Computed values

With r²SCAN+rVV10, we obtain for Mg2Zn2SeTe3 (P-4m2) an E_form of -0.81 eV per atom.

With optB88-vdW, we obtain for Rh3IrAl4 (P4/mmm) an electronic density of states near the Fermi level (within about 0.2 eV) of 0.342 states/eV per atom.

Calculations on bronze-phase TiO2 (+1.5% strain along the [001] axis, no transverse cell relaxation) with r2SCAN yield a min. optical phonon freq. at Γ (imag. as negative) of 130.1 cm^-1, an average electronic part of the relative permittivity of 5.525 and a static refractive index n(0) averaged over directions of 2.350. In the lab, unstrained TiO2 (anatase, I41/amd) shows a refractive index of 2.55 (in air). In the lab, unstrained TiO2 (rutile, P42/mnm) shows an electronic permittivity of 7.37 (weighted mean over directions).

With r2SCAN, we obtain for YAu2 (I4/mmm) an e-ph resistivity at room temperature (I ∥ ab) of 12.39 micro-ohm cm, a ρ_ph(300 K) along c of 9.096 micro-ohm cm, an e-ph coupling constant of 0.222 and an electron mean free path (EMFP) at room temperature of 15.21 nm.

Calculations on Ir4NiSi2 (R-3m) (+4.5% isotropic strain within the (0001) plane) with PBEsol yield a min. optical phonon freq. at Γ (imag. as negative) of 87.80 cm^-1.

With r2SCAN, we obtain for CaAgO2 (P4/mmm) an electronic density of states near the Fermi level (within about 0.2 eV) of 0.150 states/eV per atom and a Fermi velocity averaged over the Fermi surface of 8.333 10⁵ m/s.

Calculations on EuSb2O4I (P4/mmm) with PBEsol (remark: without LO-TO splitting) yield an ω_max(Γ) of 454 cm^-1.

With PBEsol, we obtain for SrAu2P (I-4m2) an incompressibility of 83 GPa.

With HSE06, we obtain for LaZnAl2Si (Fmm2) a theoretical E_gap of 0.00 eV.

Calculations on Ga4AlN4As (Imm2) with LDA yield a volume per atom of 12.8 Å³/atom.

With PET-MAD-S 1.6 (machine-learned potential), we obtain for La4Pd2Zn2BC (I4/mmm) (-2.4% uniaxial strain along [100]) an E_strained − E_unstrained of 1.421 meV atom⁻¹ and a σ (uniaxial, tension positive) of -0.881 GPa.

Calculations on Hf2ZrN (Cmmm) (uniaxial strain ε = +1.2% along [010]) with rMS-RPBEl yield an electronic density of states near the Fermi level (within about 0.2 eV) of 0.436 states/eV per atom, a Fermi velocity averaged over the Fermi surface of 3.976 10⁵ m/s, an E_strained − E_unstrained of 1.582 meV atom⁻¹ and a σ (uniaxial, tension positive) of 2.431 GPa.

With r2SCAN, we obtain for SrCa5S2Se4 (C2/m) a hole conductivity effective mass (directional harmonic mean) of 0.494 mₑ, a highest Γ-point phonon frequency of the simulation cell of 250.2 cm^-1 and a mixing energy relative to Sr3SSe2 and Ca3SSe2 in the Immm structure of 8.917 meV atom⁻¹.

Calculations on BaAs2Bi (C2/m) with revTPSS (remark: doubtful: the gap is so narrow that the bands may be crossed or inverted) yield a theoretical E_gap of 0.10 eV.

With PBEsol, we obtain for Nb3Bi (Pm-3n) a volume per atom of 18.7 Å³/atom.

Calculations on V3Mo5 (Im-3m) with PET-OMAD-S (machine-learned potential) yield an incompressibility of 229 GPa.

Calculations on InGa4AsP4 (R3m) with r2SCAN yield a hole conductivity effective mass (directional harmonic mean) of 0.239 mₑ.

With PBEsol, we obtain for Hf3Ru2Au (P4/mmm) (at the lattice parameters of Hf3Ru2Cu) an electronic density of states near the Fermi level (within about 0.2 eV) of 0.480 states/eV per atom.

Calculations on B2Al4P5As (P3m1) with SevenNet-0 (machine-learned potential) (remark: without LO-TO splitting) yield an ω_max(Γ) of 598 cm^-1.

Calculations on Rb2AuCuTe2 (C2/m) with PET-OMAD-S (machine-learned potential) yield a volume per atom of 38.0 Å³/atom.

With r2SCAN, we obtain for NiCuAs (P4/nmm) (at the lattice parameters of NiZnAs) an average nearest-neighbor distance of 2.437 angstrom and an average of the 10 shortest interatomic distances from the Cu site of 2.702 angstrom.

With SevenNet-0 (machine-learned potential), we obtain for ScInCO (R-3m) a min. optical phonon freq. at Γ (imag. as negative) of 46.35 cm^-1.

With HSEsol, we obtain for KGeP (P63mc) a theoretical E_gap of 1.30 eV.

Calculations on As3P (P-3m1) with HSE06+D3(BJ) yield a volume per atom of 21.3 Å³/atom.

Calculations on Fe3GaSi2 (P6/mmm) with PBEsol yield an E_form of -0.40 eV per atom.

With HSE06, we obtain for scheelite-type CaMoO4 (I41/a) (+2% biaxial strain in the (001) plane, other dimensions held) a theoretical min. direct gap of 4.912 eV. Experimentally, unstrained CaMoO4 (I41/a) has a band gap of 4.76 eV (single crystal, optical absorption edge).

Calculations on rhombohedral Sb (R-3m) (+1% biaxial strain in (11-20), no Poisson relaxation) with r²SCAN+D3(BJ)-ATM yield an E_strained − E_unstrained of 1.690 meV atom⁻¹ and an average in-plane stress (tensile positive) of 0.860 GPa.

With HSE06, we obtain for Ga6PSb5 (Pmm2) (remark: doubtful: it includes the strain energy of another functional's geometry) an E_form of -0.26 eV per atom.

Calculations on B19 WIr (+0.75% isotropic strain within the (100) plane) with r2SCAN yield a volume per atom of 15.0 Å³/atom. As measured, unstrained WIr (Pmma) has a volume of 14.78 Å³/atom (diffraction).

With PET-OMat-S (machine-learned potential), we obtain for Sn4Se3Te (R-3m) (+1.5% biaxial strain in the (0001) plane) (remark: without LO-TO splitting) an ω_max(Γ) of 146 cm^-1.

Calculations on PdTe2 (Pa-3) with r2SCAN yield a cell parameter a of 6.667 angstrom, a density of 8.107 g/cm³ and an average nearest-neighbor distance of 2.759 angstrom. As measured, PdTe2 (CdI2 type, P-3m1) has a density of 8.29 g/cm³ (polycrystal).

Calculations on Sc2SeP (R-3m) with r2SCAN yield a min. optical phonon freq. at Γ (imag. as negative) of 169.5 cm^-1.